First-principles data

* ScMo2Si2 [P4/mbm], using the ScNb2Si2 cell parameters: PBEsol theoretical energy band gap 0.00 eV
* Ga2NP [P-4m2]: GW (G0W0 from r²SCAN) theoretical energy band gap 1.68 eV
* Ag2Ga2GeO6 [C2/m], at 12 GPa: AM05 theoretical energy band gap 1.14 eV
* RbIrS2 [R-3m], using the CsIrS2 cell parameters: HSE06 theoretical energy band gap 2.23 eV
* Mo3SnS7Te [P3m1], +0.5% uniaxial strain along [1-100]: HISS+SOC theoretical energy band gap 0.00 eV
* 15R-zinc monosulfide [R3m], under uniaxial strain of -1.5% in the [1-100] direction: HSE06 theoretical energy band gap 3.40 eV; vs measured: unstrained ZnS (zincblende, F-43m): band gap = 3.8 eV (direct)
* GeSe2O6 [P21/c], +0.5% biaxial strain in the (100) plane: r2SCAN theoretical energy band gap 4.72 eV; vs measured: unstrained GeSe2O6 (P21/c): band gap = 5.27 eV (powder, optical diffuse reflectance)
* chalcopyrite AgInSe2 [I-42d]: HISS theoretical energy band gap 1.31 eV; vs measured: band gap = 1.2 eV
* CuSnS3 [R-3], uniaxial ε_[0001] = -2.25%, ε⊥ = 0: HSE06+D3(BJ) theoretical energy band gap 0.00 eV
* Mg4TeO7 [R3]: B1WC theoretical energy band gap 3.50 eV
* SrPbSSe [R3m]: MN12-SX theoretical energy band gap 2.48 eV
* LaZr2NbO8 [I-4]: mBEEF theoretical energy band gap 3.99 eV
* TaRhSn [F-43m]: HSE06 theoretical energy band gap 1.64 eV
* Rb4AgH5 [R-3m]: GW (G0W0 from r²SCAN) theoretical energy band gap 2.56 eV
* Ti5VC3 [P31m]: HSE06 theoretical energy band gap 0.00 eV
* ordered Sn0.25Si0.75 [R-3m], using the GeSi3 cell parameters: HSE06 (remark: doubtful) theoretical energy band gap 0.31 eV
* ScIrCu6 [Fm-3m]: r2SCAN theoretical energy band gap 0.00 eV
* Ca2AgO6I [R3]: HSE06 theoretical energy band gap 2.89 eV
* V2Si [I4/mcm], using the Mo2Si cell parameters: HSE06 theoretical energy band gap 0.00 eV
* Sn3S2Se4 [P-3m1]: r²SCAN+rVV10 theoretical energy band gap 0.99 eV
* Ag2CuSbSe4 [I-4], using the Ag2CuPSe4 cell parameters: GAM theoretical energy band gap 0.00 eV
* NaMgZnBO3Br2 [R3]: mBEEF theoretical energy band gap 4.66 eV
* ordered In0.25Ga0.75P0.5Sb0.5 [Amm2], using the InGa3P2As2 cell parameters: PBEsol theoretical energy band gap 0.00 eV
* AgAuS2 [C2/m]: PBEsol theoretical energy band gap 0.00 eV
* HfMoC2 [R3m]: HSE06 theoretical energy band gap 0.00 eV
* ZrSi4C5 [I-4]: HSEsol theoretical energy band gap 2.59 eV
* Zr3PdAl3Si2 [P-62m]: HSE12s+SOC theoretical energy band gap 0.00 eV
* LaIrSb [P6_3/mmc]: HSEsol+SOC theoretical energy band gap 0.00 eV
* Sr4Se3Te [I4/mmm]: ωB97X theoretical energy band gap 7.17 eV
* Li3BrICl [Cc], (100) plane strained biaxially by +1.5%, remaining dimensions unchanged: evGW@r²SCAN theoretical energy band gap 7.57 eV
* NaAgZnS2 [P3m1]: r2SCAN theoretical energy band gap 0.20 eV
* Sc2SSe2 [Immm], (001)-plane biaxial strain: +1.5%: MS0 theoretical energy band gap 1.13 eV